Simulation summary

tetragonal Mn2Sb (P4/nmm, #129), -1.6% equibiaxial strain in (001); DFT (PBE); magnetic moment 0.00 μB/atom [observed: Mn2Sb (P4/nmm): net moment 0.58 μB/atom (roughly, on a bulk sample)]